Simulation summary

Calculations on orthorhombic PbLa$_3$Te$_4$ (Cmmm) with TM (remark: doubtful: it includes the strain energy of another functional's geometry) yield a formation energy of -1.27 eV/atom.
With DFT (PBEsol), we obtain for MnNi5Cu6 (Immm) (at 3 GPa) a density of states within about 0.4 eV of the Fermi level of 1.002 states/eV per atom, a spin polarisation near the Fermi level of -13.84 % and a largest spin moment on one atom of 3.344 μB.
Calculations on orthorhombic Ag$_2$CdSnSe$_4$ (Ama2) with PET-OMat-S (machine-learned potential) yield a shear modulus (Hill average) of 9.34 GPa, a Young's modulus (Hill average) of 25.97 GPa, a highest zone-centre vibration of the computed cell of 200.6 cm⁻¹, an energy relative to the I-42m order of 66.28 meV/atom, a Poisson's ratio (Hill average) of 0.391 and a longitudinal speed of sound in a polycrystal of 3.104 km/s.
Calculations on monoclinic Y$_4$Ag$_4$Se$_3$STe$_4$ (Pm) (sheared by +3.6% between the [001] and [010] axes) with r2SCAN meta-GGA yield a mean electron effective mass of 0.56 m_e.
Calculations on monoclinic LaTaO$_4$ (P2$_1$/c) with DFT (PBEsol) yield a shortest distance from Ta to another atom of 1.919 Å.
Calculations on triclinic Li$_2$InAlSSe$_3$ (P1) with PBE0 yield a calculated band gap of 4.03 eV.
Calculations on tetragonal Cs$_2$CrClBr$_5$ (I4mm) (+2.4% (001) biaxial strain) with r2SCAN meta-GGA yield a density of states within about 0.2 eV of the Fermi level of 1.347 states/eV per atom, a spin polarisation near the Fermi level of 59.29 %, a largest spin moment on one atom of 2.844 μB, an energy relative to the unstrained cell of 2.533 meV/atom and a mean in-plane stress, positive in tension of 0.247 GPa.
Calculations on monoclinic MoBr$_4$ (C2/m) (+0.8% uniaxial strain parallel to [001]) with optPBE-vdW yield a largest spin moment on one atom of 0.755 μB.
With DFT (PBEsol), we obtain for trigonal Ba$_2$PbMnO$_6$ (P$\bar{3}$m1) (120° spiral magnetic order) a mean distance to the nearest neighbour of 2.100 Å.
Calculations on hexagonal V$_5$Ni (P6$_3$/mmc) with MACE-MPA-0 (machine-learned potential) yield an elastic constant C44 of 42.36 GPa, a Poisson's ratio (Hill average) of 0.360, a longitudinal speed of sound in a polycrystal of 5.389 km/s, a transverse speed of sound in a polycrystal of 2.522 km/s and an elastic Debye temperature of 356.4 K.
With DFT (PBEsol), we obtain for cubic RhLi$_7$ (Fm$\bar{3}$m) a Poisson's ratio (Hill average) of 0.330, a longitudinal speed of sound in a polycrystal of 4.598 km/s, a transverse speed of sound in a polycrystal of 2.316 km/s and an elastic Debye temperature of 312.3 K.
Calculations on HgS (R3m) with r2SCAN meta-GGA yield a bulk modulus of 58 GPa. Measurements on HgS (cinnabar) find a bulk modulus of 19.4 GPa (isothermal, powder XRD).
Calculations on CsCl-type SrO with r2SCAN meta-GGA yield a lattice constant a of 3.110 Å, a density of 5.718 g/cm³ and a mean distance to the nearest neighbour of 2.694 Å. Experiment gives SrO (rock-salt, Fm-3m) a density of 5.1 g/cm³.
Calculations on orthorhombic Ti$_2$Ag (Cmmm) with mTASK yield a density of states within about 0.2 eV of the Fermi level of 0.628 states/eV per atom, a spin polarisation near the Fermi level of 11.70 % and a largest spin moment on one atom of 1.486 μB.
With DFT (PBEsol), we obtain for tetragonal MnFe$_2$Ga (P4/mmm) a volume of 11.6 Å³/atom.
Calculations on orthorhombic VNi$_3$Se$_4$ (Imm2) with r2SCAN meta-GGA yield a density of 5.837 g/cm³, a mean distance to the nearest neighbour of 2.315 Å, a lattice constant a of 7.353 Å, a lattice constant b of 7.611 Å and a lattice constant c of 11.04 Å.
With r2SCAN meta-GGA, we obtain for orthorhombic Ta$_3$BC$_3$ (Imm2) a density of 13.28 g/cm³, a mean distance to the nearest neighbour of 1.958 Å, a lattice constant a of 2.981 Å, a lattice constant b of 3.075 Å, a lattice constant c of 16.08 Å and a mean distance from the Ta site to its first shell of neighbours of 2.515 Å.
Calculations on ScPd2Sb (P63/mmc) with HSE06 hybrid DFT yield a formation energy of -1.00 eV/atom.
Calculations on tetragonal Ir$_2$GeB$_2$ (I4/mmm) with r2SCAN meta-GGA yield a volume of 11.7 Å³/atom.
With SevenNet-l3i5 (machine-learned potential), we obtain for orthorhombic RuAs$_4$ (C222$_1$) a lowest optical phonon at the zone centre (negative if imaginary) of 67.02 cm⁻¹.
Calculations on monoclinic Sr$_2$As$_2$O$_2$Se$_3$ (C2/m) with HSE06 hybrid DFT yield a density of 4.908 g/cm³, a mean distance to the nearest neighbour of 2.237 Å, a lattice constant a of 13.31 Å, a lattice constant b of 3.895 Å, a lattice constant c of 9.539 Å and a β of the conventional cell of 125.6 °.
Calculations on HfZrCo4 (P-3m1) with HSE06 hybrid DFT (remark: doubtful: the cell isn't fully relaxed) yield a calculated band gap of 0.00 eV.
Calculations on CdS (R3m) (-1.5% uniaxial strain along [1-100]) with DFT (PBEsol) yield a volume of 24.7 Å³/atom. Experimentally, unstrained CdS (F-43m) has a volume of 24.81 Å³/atom (diffraction).
Calculations on trigonal RbCrTe$_2$O$_8$ (P$\bar{3}$) with r2SCAN+SOC yield a largest spin moment on one atom of 2.814 μB and a largest orbital moment on one atom, in size of 0.034 μB.
Calculations on orthorhombic K$_2$CdGe (Cmcm) (at 3 GPa) with HSE06 hybrid DFT yield a lattice constant a of 10.09 Å, a lattice constant b of 7.908 Å, a lattice constant c of 6.047 Å, a density of 3.623 g/cm³, a mean distance to the nearest neighbour of 3.000 Å and a shortest distance from K to its first shell of neighbours of 3.417 Å.
Calculations on anatase-type ZrO$_2$ with DFT (PBEsol) yield a volume of 14.2 Å³/atom. Experiment gives ZrO2 (P21/c) a volume of 11.70 Å³/atom (diffraction).
Calculations on hexagonal MoN (P6$_3$/mmc) with MS1 yield a density of states within about 0.2 eV of the Fermi level of 0.347 states/eV per atom.
With BEEF-vdW, we obtain for TiSn2NbSe8 (P3m1) (on the lattice of TiSn2NbS8) a density of states within about 0.4 eV of the Fermi level of 0.326 states/eV per atom.
Calculations on tetragonal TiIr$_2$Ga (I4/mmm) with vdW-DF-cx yield a calculated band gap of 0.00 eV.
With PET-OMat-S (machine-learned potential), we obtain for tetragonal CrCo$_6$Sn (P4/mmm) (remark: without LO-TO splitting) a highest zone-center phonon frequency of 274 cm-1.
With HSE06 hybrid DFT, we obtain for tetragonal Au$_3$TaSe$_4$ (P$\bar{4}$2m) a calculated band gap of 1.02 eV.
Calculations on trigonal BaRhSbO$_6$ (P$\bar{3}$1c) with HSE06 hybrid DFT yield a calculated band gap of 1.60 eV.